PBEsol gives B1 lithium chloride a V/N of 16 Å^3/atom. When it is measured, the volume is 17.00 Å³/atom (diffraction).
PBE+D3(BJ) predicts that BiSb3Se4Te2 (Pm) has a V/N of 28 Å^3/atom.
SevenNet-0 (machine-learned potential) predicts that IrNiGeSi (Pmm2) has a V/N of 14 Å^3/atom.
LDA predicts that Si2GeC (P-4m2) has a V/N of 15 Å^3/atom.
MACE-MPA-0+D3(BJ) (machine-learned potential) gives In3Al3Sb4As2 (Cm) a V/N of 29 Å^3/atom.
r²SCAN predicts that YScPb intermetallic (I4/mmm) has a V/N of 27 Å^3/atom.
PET-MAD-S 1.6 (machine-learned potential) predicts that Ni2TlS2 (nickel thallium sulfide) (I4/mmm) has a V/N of 18 Å^3/atom. Measurements on it find a volume of 18.36 Å³/atom (diffraction).
MACE-MPA-0+D3(BJ) (machine-learned potential) predicts that antimony trisulfide (Pnma) has a V/N of 24 Å^3/atom. As measured, it has a volume of 24.36 Å³/atom (diffraction).
PBEsol gives Mn3Ga intermetallic (P-6m2) a V/N of 11 Å^3/atom.
revPBE predicts that Sn2SiGeO8 (P1) has a V/N of 19 Å^3/atom.
PBEsol gives Sc2GaAlSe6 (scandium gallium aluminum selenide) (R3) a V/N of 22 Å^3/atom.
SevenNet-0 (machine-learned potential) predicts that CoPtAuCu intermetallic (Pmm2) has a V/N of 14 Å^3/atom.